DFT results

DFT-PBEsol predicts that a thin (100)-oriented layer of manganese phosphide (~8 Å thick, outermost P replaced by As) has a mean nearest-neighbour distance of 2.296 angstrom, a geometric thickness (center to center of the outermost atoms) of 7.614 angstrom and a distance from a substituent to the closest unsubstituted atom of the slab of 2.421 angstrom. DFT (LDA) gives the V_Ga^0 defect in CuAu-ordered Ga0.5Al0.5As [P-4m2, tetragonal] (32-atom simulation cell, with respect to the elemental phases) (remark: doubtful: it includes the strain energy of another functional's geometry) an E_f of 3.99 eV. DFT-PBE predicts that the cubic sodium bismuthide (110) surface (8.1 Å thick film) (remark: doubtful: it includes the strain energy of another functional's geometry) has a surface energy σ of 0.39 J/m2. TPSS gives the Ir_Ge^0 defect (4-fold site) in LaIrGe3 [I4mm, tetragonal] (25-atom simulation cell, with respect to the elemental phases) (remark: doubtful: it includes the strain energy of another functional's geometry) an E_f of 1.09 eV. PET-MAD-S 1.6 (machine-learned potential) gives YGa2ScN4 [P3m1, trigonal] a mean atomic volume of 13.8 Å³/atom. DFT-r2SCAN gives SrCa5SnGeO2 [Amm2, orthorhombic] (remark: doubtful: it includes the strain energy of another functional's geometry) a ΔE_mix vs. P4/mmm Sr6SnGeO2 and P4/mmm Ca6SnGeO2 of 10.38 meV atom⁻¹. DFT-PBEsol gives the V_O^0 defect (next to 2 Zr) in ordered Hf0.5Zr0.5O2 [P-4m2, tetragonal] (24-atom simulation cell, with respect to the elemental phases) (remark: doubtful: it includes the strain energy of another functional's geometry) an E_f of 6.13 eV. DFT-r2SCAN predicts that the Hg3Li (0001) surface [P63/mmc, hexagonal] (4.8 Å thick film) has a vacuum work function of 3.70 eV. DFT-HSE06 gives Li4AgCl5 [I4/mmm, tetragonal] a calculated lowest direct band-gap energy E_dir of 5.458 eV. DFT-r2SCAN predicts that a sheet of HfSSe [P3m1] (5 layers) (remark: doubtful) has an E_vac − E_CBM of 5.19 eV. PET-OMat-S (machine-learned potential) predicts that the ordered Si0.5Ge0.5 (11-20) surface [R-3m, rhombohedral] (4.0 Å thick hydrogen-passivated film) has a surface energy referenced to the bulk and molecular H2 of 0.153 J/m2. DFT-PBE gives W2Co3Mo3 [C2, monoclinic] (remark: doubtful: it includes the strain energy of another functional's geometry) an enthalpy of formation of 0.23 eV per atom. DFT-PBEsol predicts that the Ga_Zn defect in Nowotny–Juza lithium zinc phosphide (dopant: Ga, 25%) has a length of lattice vector a of 5.737 angstrom and a mean distance between the dopant and its 4 nearest neighbours of 2.519 angstrom. DFT-PBEsol gives ScInGa2N4 [P2/m] a mean atomic volume of 10.7 Å³/atom. LAK gives the C_N defect (site 2 of 8) in Sn3GeSi2N8 [Pm, monoclinic] (dopant: C, 12.5%) (remark: doubtful) a M_tot per cell of 0.111 μB and a maximum atom-resolved spin moment of 0.058 μB. MACE-MPA-0+D3(BJ) (machine-learned potential) predicts that HfSnS2Se2 [Pm, monoclinic] has a Voigt–Reuss–Hill shear modulus of 18.32 GPa, a VRH Young's modulus of 46.48 GPa and an isotropic Poisson ratio (VRH) of 0.269. DFT-PBEsol gives a (111) slab of diamond (carbon) (16.4 Å thick hydrogen-passivated film) an E_vac − E_VBM of 3.44 eV. BLYP gives the Pb_Al defect in GaAlO3 [R3c, rhombohedral] (on 1 of 8 sublattice sites) a M_tot per cell of 0.926 μB and a maximum atom-resolved spin moment of 0.245 μB. revPBE predicts that a thin (110)-oriented layer of ordered Cd0.5Zn0.5Te (~9 Å thick, outermost Te replaced by Se) has an E_vac − E_VBM of 5.35 eV. DFT-PBEsol gives ScSbSTe2 [R3m] a N(EF) of 0.010 states/eV per atom. HSE06@PBE gives the Cd_Hg defect in defect chalcopyrite mercury thiogallate [I-4, tetragonal] (on 1 of 5 sublattice sites) a calculated largest spacing between adjacent energy levels near the Fermi level of 2.720 eV and a calculated energy separation between the highest filled and lowest empty states of 2.720 eV. In the lab, undoped HgGa2S4 (I-4) shows a band gap of 2.84 eV. PBEsol+D3 gives an atomically thin sheet of Sn3GeS2Se6 (remark: doubtful: it includes the strain energy of another functional's geometry) a mixing enthalpy ΔH_mix with respect to Sn2SSe3 and Ge2SSe3 in the same 2D structure of 10.31 meV atom⁻¹. AM05 predicts that the (001) surface of Fe4Co [I4/mmm] (21.4 Å film) has a calculated band gap Eg of 0.00 eV. DFT-PBEsol gives B4SbP3 [P-43m, cubic] a frequency of the highest optical mode at Γ in the computed cell of 787.8 cm⁻¹ and a ΔE_mix vs. F-43m BP and F-43m BSb of 115.0 meV atom⁻¹.